## RbAuI3 (C2/m, #12)
r2SCAN results
volume: 42.2 Å³/atom
expt.: volume 40.85 Å³/atom (295 K, diffraction)

## BaLaMnO4 (I4mm)
r²SCAN+U+rVV10 results
remark: the magnetic order is undecided
largest atomic moment: 3.40 μB
magnetisation: 0.47 T
size of the spin polarisation at Fermi level: 100 %
lead of parallel spins over the best other order: 3 meV per magnetic atom